DFT results

With PBEsol, we obtain for Be$_3$ZnO$_4$ (beryllium zinc oxide) in I-42m (+0.5% equibiaxial strain in (001)) a volume of 8.0 Å3/atom.
With r2SCAN, we obtain for Cd$_4$ZnTe$_5$ (cadmium zinc telluride) in Imm2 a volume of 33.8 Å3/atom.
With PBEsol, we obtain for Sr$_2$TiSnO$_6$ (strontium titanium tin oxide) in I4/m (+0.8% uniaxial deformation along [100]) a volume of 12.5 Å3/atom.
With PET-MAD-S 1.6 (machine-learned potential), we obtain for molybdenum (P = 20 GPa) a volume of 14.2 Å3/atom. In the lab, Mo (Im-3m) at ambient pressure shows a volume of 15.57 Å³/atom (diffraction).